Computed values

Crystal & Symmetry & measured & Method & Volume [Å³/atom] \\
\hline
Ir$_2$Sc$_3$Sn & P4/mmm & - & DFT (r2SCAN) & 18.8 \\
Cu$_3$Ga$_2$O$_{18}$Se$_6$ & P2$_1$/c & volume = 13.08 Å³/atom (293 K, diffraction) & DFT (r2SCAN) & 13.1 \\
AlPd$_8$Sn$_2$ & Immm & - & DFT (r2SCAN) & 16.2 \\
Al$_9$Ca$_2$Y & R$\bar{3}$m & - & DFT (r2SCAN) & 19.9 \\